Simulation summary

lithium barium antimonide (LiBaSb) (Pnma, orthorhombic), start: r²SCAN | GW (G₀W₀@r2SCAN) | calculated band gap 1.38 eV
Chevrel-phase Mo3Se4 | r2SCAN | calculated band gap 0.00 eV [experiment: band gap = 0 eV (Chevrel phase, a metal, no gap)]
intermetallic YPaPt2 (Pmmn, orthorhombic) | r2SCAN | calculated band gap 0.00 eV
lithium lead oxide (Li4PbO4) (Cmcm, orthorhombic) | HSE06 | calculated band gap 3.00 eV
NOTa (I41md, tetragonal) | HSE06 | calculated band gap 2.64 eV [experiment: NOTa (phase not stated): band gap = 2.4 eV (approximate)]
indium tin chloride (InSnCl3) (Pna21, orthorhombic) | HSEsol | calculated band gap 3.27 eV
H5NNa2 (Cm, monoclinic) | HSE06 | calculated band gap 4.25 eV
hydroxylborite (BH3Mg3O6) | r2SCAN+rVV10 | calculated band gap 4.07 eV
K2O4S (P63mc, hexagonal) | HSE06 | calculated band gap 6.60 eV
yttrium platinum carbide (Y2PtC) (R-3m, rhombohedral) | HSE06 | calculated band gap 0.00 eV
wakefieldite (O4VY) | HSE06 | calculated band gap 4.50 eV [experiment: band gap = 3.8 eV (zircon, single crystal, optical absorption and reflectance)]
BiCl2CuSe (Pnma, orthorhombic) | HSE06 | calculated band gap 1.80 eV [experiment: band gap = 1.33 eV (powder, 300 K, diffuse reflectance)]
potassium lithium gallium fluoride (K2LiGaF6) (Fm-3m, cubic) | HSE06 | calculated band gap 8.88 eV
calcium magnesium nickel boride (Ca2MgNi7B2) (R-3m, rhombohedral) | r2SCAN | calculated band gap 0.00 eV
lanthanum tantalum oxide (LaTaO4) (I41/amd, tetragonal) | HSE06 | calculated band gap 6.07 eV
AlGe2O6Rb (C2/m, monoclinic) | r2SCAN+rVV10 | calculated band gap 4.69 eV